Computed values

Task: estimate the HSE06 result for Li9NSe3 (Pm-3m).
Answer: calculated minimum direct band gap 3.217 eV and median of the optical transition energies 7.239 eV

Task: estimate the HSE06 result for Tl4WO5 (I4).
Answer: calculated minimum direct band gap 3.127 eV and hole effective mass m_h* harmonically averaged over directions 0.725 m₀

Task: estimate the HSE06 result for Ga2AsSb (Aem2).
Answer: calculated minimum direct band gap 0.880 eV
In the lab, GaAs0.5Sb0.5 (alloy, F-43m) shows a band gap of 0.81 eV.

Task: estimate the HSE06 result for LiGaS2 (I-42d).
Answer: calculated minimum direct band gap 4.277 eV and median of the optical transition energies 7.933 eV
Measurements on LiGaS2 (Pna21) find an optical gap of 4.02 eV (at 80 K, from a Tauc plot of absorption, on a single crystal).

Q: What does TPSSh give for C8H8Br4 (P21/c) (+2.25% biaxial strain in the (001) plane)?
A: The calculated minimum direct band gap is 4.348 eV.

Q: What does LDA give for CuGaC4N4 (P-43m)?
A: The calculated minimum direct band gap is 3.245 eV.

Task: estimate the PBEsol result for BiO2 (C2/c).
Answer: calculated minimum direct band gap 1.250 eV
Measurements on it find an optical gap of 2.0 eV (at an unstated temperature).

Q: What does r2SCAN give for B1 YN ((110) in-plane biaxial strain of -0.8%)?
A: The calculated minimum direct band gap is 0.939 eV.
Experimentally, unstrained YN (Fm-3m) has a smallest direct gap of 1.45 eV (powder, optical absorption edge).

Q: What does PBEsol0 give for In5PAs4 (Imm2) ((100) in-plane biaxial strain of +2.25%) (remark: doubtful: the k-mesh, or the interpolation on it, may be too coarse)?
A: The calculated minimum direct band gap is 0.710 eV.

Task: estimate the r2SCANh result for SrCaV2O7 (C2).
Answer: calculated minimum direct band gap 4.827 eV

Q: What does HSE06 give for LaScO2Se (Cmcm) (+1.2% uniaxial deformation along [100])?
A: The calculated minimum direct band gap is 3.167 eV, the energy relative to the unstrained structure is 1.066 meV/atom and the uniaxial stress (tension positive) is 1.706 GPa.

Q: What does LDA give for KNbSe2 (P6_3/mmc)?
A: The calculated minimum direct band gap is 1.295 eV.

Task: estimate the HSE06 result for Pb2SrCaS4 (P2/m).
Answer: calculated minimum direct band gap 2.402 eV and hole effective mass m_h* harmonically averaged over directions 0.356 m₀

Task: estimate the HSEsol result for LiMgBN2 (I-4m2).
Answer: calculated minimum direct band gap 4.582 eV, hole effective mass m_h* harmonically averaged over directions 1.083 m₀, Hill-averaged shear modulus G_H 26.72 GPa, isotropic Young's modulus in the Voigt–Reuss–Hill (VRH) scheme 72.97 GPa, elastic modulus C11 124.4 GPa and elastic modulus C12 56.79 GPa

Task: estimate the HSE06+D3(BJ) result for CuBiO2 (P21/m).
Answer: calculated minimum direct band gap 2.188 eV and hole effective mass m_h* harmonically averaged over directions 1.339 m₀

Q: What does r2SCAN give for NaLiB2C2 (P-6m2) (+1% uniaxial deformation along [0001])?
A: The calculated minimum direct band gap is 1.374 eV.